First-principles data

Q: What does PBE give for CoGeNiSi (Pmn2_1, #31) ((001)-plane biaxial strain: -3.6%, cell clamped out of plane)?
A: The D(E) averaged from about 0.2 eV below to about 0.2 eV above E_F is 0.362 states/eV per atom, the energy difference ΔE with respect to the unstrained lattice is 44.10 meV atom⁻¹ and the mean in-plane normal stress in the tension-positive convention is -16.82 GPa.

Task: estimate the PBEsol result for Ga3InO6 (Cm, #8) (biaxial ε_∥ = +1%, (010) plane).
Answer: hole effective mass (harmonic mean over directions) 3.362 m0, energy difference ΔE with respect to the unstrained lattice 1.897 meV atom⁻¹ and mean in-plane normal stress in the tension-positive convention 2.912 GPa

Q: What does PET-OMAD-S (machine-learned potential) give for AlCuTe2 (P3m1, #156) (biaxial ε_∥ = -3%, (0001) plane)?
A: The cell volume per atom is 26.1 Å^3/atom.

Task: estimate the PET-OMat-S (machine-learned potential) result for KYS2 (R-3m) (+1.5% biaxial strain in the (0001) plane).
Answer: cell volume per atom 26.7 Å^3/atom
When unstrained KYS2 (R-3m) is measured, the volume is 25.54 Å³/atom (293 K, diffraction).

Q: What does PBEsol give for AgRu (Cmmm, #65)?
A: The E_form is 0.64 eV atom⁻¹.

Task: estimate the MACE-MPA-0 (machine-learned potential) result for Cu2FeNi4Pt (P4mm, #99).
Answer: frequency of the lowest Γ-point optical mode (negative values denote imaginary frequencies) 108.3 cm-1

Task: estimate the LDA result for RuSi2 (Fm-3m, #225).
Answer: cell volume per atom 14.7 Å^3/atom

Task: estimate the HSE06 result for Cu2H2OS (Pm, #6).
Answer: calculated VBM–CBM gap 1.42 eV